Computed values

Compound; Symmetry; Case; Method; Remark; Result; experiment
BaVO3F; Pnma; -; HSE06; -; calculated band-gap energy 4.59 eV; -
Ti3Fe4Os2Si3; I4/mmm; temperature: 300; Boltzmann equation in PET-OMat (on a structure that the potential relaxed and DFT didn't); -; "Tr(κL)/3 at 300 K (BTE, ML interatomic potential) 17.20 W/m·K; lattice thermal conductivity along the most conductive direction at 300 K from the Boltzmann transport equation with a machine-learned potential 20.80 W/m·K; lowest directional lattice thermal conductivity at 300 K from the Boltzmann transport equation with a machine-learning interatomic potential 9.80 W/m·K; ratio of maximum to minimum directional lattice thermal conductivity at 300 K from the Boltzmann transport equation with a machine learning interatomic potential 2.12; mean phonon thermal conductivity κph at 300 K for isotopically pure material (Boltzmann transport, machine-learned force field) 18.00 W/m·K; mean ratio of phonon linewidth to phonon frequency at 300 K from the Boltzmann equation with MLIP force constants 0.4 %"; -
ErAlO3; Pnma; -; HSE06; 4f levels left out; calculated direct gap Eg^dir 7.80 eV; -
CaGaGe; P63/mmc; -; r2SCAN; -; "solar absorptance of a flat surface 50 %; −ε1/ε2 at 555 nm 0.00; reflectance at 555 nm 51 %; T_vis (daylight, 10 nm thick film) 22 %; polarization contrast in reflectance at 555 nm 0 points; intermediate-to-maximum principal plasma frequency ratio 0.63"; -
La6PbBi; Fm-3m; -; r2SCAN; -; heat of formation -0.55 eV atom⁻¹; -
Sc2RhIr; Fm-3m; -; r2SCAN; -; cell volume per atom 16.6 Å3/atom; -
Lu2CSb; P63/mmc; -; PBEsol, at 300 K with vibrations; -; finite-temperature volume V at 300 K (DFT-PBEsol, vibrations included) 19.74 Å3/atom; -
LiMgIrH6; F-43m; no spin; r2SCAN; -; calculated direct gap Eg^dir 4.30 eV; -
Li3Mg4TaO8; Cm; -; r2SCAN; -; electronic contribution to the dielectric constant from r2SCAN 3.46; -
ScTiH3; P4/nmm; -; r2SCAN; -; heat of formation -0.56 eV atom⁻¹; -
SrRe2O8; P4/nnc; gap: own, wavelength: 589, thickness: 500; r²SCAN with independent particles and r²SCAN's gap, at long wavelengths; -; "long-wavelength refractive index (IPA) 1.83; long-wavelength birefringence in the independent-particle approximation 0.005"; -
RbClO2; Cmcm; -; DD-r²SCANH with spin-orbit coupling; -; calculated band-gap energy 6.81 eV; -
Y3RuI3; P21/m; -; r²SCAN+rVV10; -; "maximum directional plasma frequency ωp,max 1.32 eV; ħω_p,max − ħω_p,min 0.94 eV"; -
Bi2GeTe4; P-3m1; -; r²SCAN+rVV10; -; static dielectric constant κ 217.1; -
Pb3InS3I; P3m1; -; r²SCAN with spin-orbit coupling; -; energy gap from the r2SCAN meta-GGA with spin-orbit interaction 0.25 eV; -
MgGa2Se4; I-4; -; HSE06; -; calculated direct gap Eg^dir 2.97 eV; band gap = 2.96 eV (defect chalcopyrite-like, tetragonal, powder, 300 K, UV-Vis-NIR diffuse reflectance)